We ran G0W0@r2SCAN on orthorhombic CsBiHgTe3 (Cmcm) (atoms: as cut, against: water) and found that its calculated band gap by G0W0 is 1.22 eV. When orthorhombic Ca2NbO4 (Pbca) (no spin) is calculated with r2SCAN+rVV10, the energy of formation is -3.10 eV/atom. We ran r2SCAN meta-GGA on ZrPtZn5 (P4/mmm) and found that its shear modulus is 50 GPa and its Young's modulus is 130 GPa. We ran HSE06 hybrid DFT on AgIn5Te8 (C2) and found that its calculated least direct gap is 0.89 eV and its calculated band gap with spin-orbit coupling is 0.70 eV. In the lab, AgIn5Te8 (alloy, I-42m) shows a band gap of 0.99 eV (UV-vis absorption). When zincblende magnesium telluride is calculated with vdW-DF3-opt2, the net moment is 0.00 μB/atom. When the (21-33) surface of trigonal Nb2W3Mo4 (P-3m1) is calculated with r2SCAN meta-GGA, the surface energy is 3.29 J/m2. We ran r2SCAN meta-GGA on rhombohedral Ni2AuSn4 (R-3m) and found that its net moment is 0.00 μB/atom. We ran HSE06 hybrid DFT on triclinic Ca4HfN4 (P-1) and found that its calculated band gap is 2.17 eV. We ran r2SCAN meta-GGA on rhombohedral SrZrN2 (R-3m) and found that its density is 5.89 g/cm³, its energy above competing phases is -85 meV/atom and its cohesive energy is 5.83 eV/atom. When trigonal YbMg2Bi2 (P-3m1) is calculated with r2SCAN+rVV10, the shear modulus is 27 GPa and the Young's modulus is 68 GPa. When hexagonal DyRh3Si2 (P6/mmm) is calculated with r2SCAN meta-GGA, the volume is 15.8 Å³/atom. Experimentally, DyRh3Si2 (P6/mmm) has a volume of 15.38 Å³/atom (diffraction). We ran HSE06 hybrid DFT on monoclinic K3Nb2S11 (C2/c) and found that its calculated band gap is 2.32 eV.